{"compound": "1T-NiTe2", "method": "rev-vdW-DF2", "longitudinal acoustic velocity (v_L) [km s⁻¹]": 3.55, "transverse speed of sound [km s⁻¹]": 1.93, "Debye temperature θ_D [K]": 221}
{"compound": "chalcopyrite CuInS2", "space_group": "I-42d", "observed": "Debye temperature = 273 K (calorimetric, low-temperature heat capacity)", "method": "LAK", "longitudinal acoustic velocity (v_L) [km s⁻¹]": 4.84, "transverse speed of sound [km s⁻¹]": 2.51, "Debye temperature θ_D [K]": 293}
{"compound": "CeTe3", "space_group": "Cmcm", "method": "rVV10", "longitudinal acoustic velocity (v_L) [km s⁻¹]": 3.14, "transverse speed of sound [km s⁻¹]": 1.71, "Debye temperature θ_D [K]": 170}
{"compound": "AuBe5-type ZrNi5", "space_group": "F-43m", "observed": "Debye temperature = 485 K (AuBe5 type)", "method": "DFT (PBE)", "longitudinal acoustic velocity (v_L) [km s⁻¹]": 5.94, "transverse speed of sound [km s⁻¹]": 3.20, "Debye temperature θ_D [K]": 457}